With DFT (PBEsol), we obtain for lanthanum(III) fluoride (LaF3) [P6_3/mmc] a volume of 13.5 Å³ per atom. In the lab, LaF3 (P63/mmc) shows a volume of 13.70 Å³/atom (diffraction).

Calculations on the (110) surface of ZnO [I4/m] (11.6 Å film) with r2SCAN meta-GGA yield a surface energy of 0.58 J/m².

Calculations on Pb substituting for In in CuAu-ordered CuInS2 [P-4m2] (1 in 8) with HSE06 hybrid DFT yield a calculated widest gap near the Fermi level of 1.162 eV and a calculated gap between filled and empty levels of 0.000 eV. As measured, undoped CuInS2 (I-42d) has a band gap of 1.53 eV (bulk).

With HSE12s, we obtain for orthorhombic NiMnGe [Pnma] a density of states within about 0.4 eV of the Fermi level of 0.346 states/eV per atom, a spin polarisation near the Fermi level of -9.15 % and a largest spin moment on one atom of 4.205 μB.

Calculations on Nb substituting for Mo in Na3MoCl6 [P-31c] (1 in 4) with DFT-LDA yield a net spin moment of the cell of 11 μB and a largest spin moment on one atom of 2.497 μB.

With BEEF-vdW, we obtain for the (110) face of InAg2Zr [Fm-3m] (slab thickness = 4.7 Å) (remark: doubtful: it includes the strain energy of another functional's geometry) a surface energy of 0.92 J/m².

With HSE06 hybrid DFT, we obtain for ordered CsRhSe1.5S0.5 [Cm] a density of 6.281 g/cm³, a mean distance to the nearest neighbour of 2.713 Å, a lattice constant a of 15.40 Å, a lattice constant b of 3.850 Å, a lattice constant c of 6.670 Å and a β of the conventional cell of 98.15 °.

With HISS, we obtain for the (11-20) surface of CsSrBiBr6 [P312] (11.5 Å film) (remark: doubtful: it includes the strain energy of another functional's geometry) a surface energy of 0.20 J/m².

Calculations on a neutral Sc vacancy in Sc3Zr3FeBi2 [P-62m] (27-atom cell) with HSE06 hybrid DFT yield a density of states within about 0.4 eV of the Fermi level of 0.670 states/eV per atom.

With PET-OMAD-S (machine-learned potential), we obtain for a neutral Te-on-Pb antisite defect (Te_Pb) (next to 2 S and 4 Te) in ordered PbS0.5Te0.5 [P-1] (relative to the pure elements, supercell of 32 atoms) a formation energy of 1.38 eV.

Calculations on Lu substituting for Ho in HoNi4Au [F-43m] (1 in 4) with DFT (PBEsol) yield a lattice constant a of 6.844 Å, a mean distance from the doped site to its 16 nearest neighbours of 2.861 Å and a change in volume per atom of -0.443 %.

With rVV10, we obtain for Pt2PdCoSe6 [R-3] a density of states within about 0.4 eV of the Fermi level of 0.452 states/eV per atom.